Simulation summary

According to HSE06, Cd1 O3 Sr2 (Immm) has a calculated largest gap near E_F of 3.254 eV and a calculated energy of the lowest unoccupied state relative to the highest occupied state of 3.254 eV.
At the GGA-PBEsol level, B6 C1 Li1 (Amm2) shows a calculated largest gap near E_F of 1.318 eV and a calculated energy of the lowest unoccupied state relative to the highest occupied state of 1.318 eV.
According to GGA-PBEsol, La substituting for Ca (La_{Ca}) in Al1 Ca1 F6 In1 (P312) (sublattice concentration 1/6) has a calculated largest gap near E_F of 3.531 eV and a calculated energy of the lowest unoccupied state relative to the highest occupied state of 0.391 eV.
According to HSE06+D3(BJ), 1T-titanium disulfide has a calculated largest gap near E_F of 0.464 eV and a calculated energy of the lowest unoccupied state relative to the highest occupied state of 0.464 eV. Measurements on it find a band gap of 0.3 eV (CdI2 type, single crystal).
According to HSE06, AgInSe2 (silver indium selenide) (R-3m) has a calculated largest gap near E_F of 0.214 eV and a calculated energy of the lowest unoccupied state relative to the highest occupied state of 0.214 eV. As measured, AgInSe2 (chalcopyrite, I-42d) has a band gap of 1.24 eV.
According to r²SCAN, famatinite-type In3GaAs4 (I-42m) has a calculated largest gap near E_F of 0.221 eV and a calculated energy of the lowest unoccupied state relative to the highest occupied state of 0.221 eV. In the lab, In0.75Ga0.25As (alloy, F-43m) shows a band gap of 0.57 eV (12 K, band-to-band photoluminescence peak).
According to HSE06, a neutral Ag interstitial (Ag_{i}) in Ag3 Se4 V1 (P-43m) (32-atom host supercell) (remark: doubtful) has a calculated largest gap near E_F of 0.566 eV.
According to r2SCAN-L, S substituting for P (S_{P}) in Au1 Cs1 P1 Rb1 (P2_1/m) (sublattice concentration 1/8) has a calculated largest gap near E_F of 0.915 eV and a calculated energy of the lowest unoccupied state relative to the highest occupied state of 0.000 eV.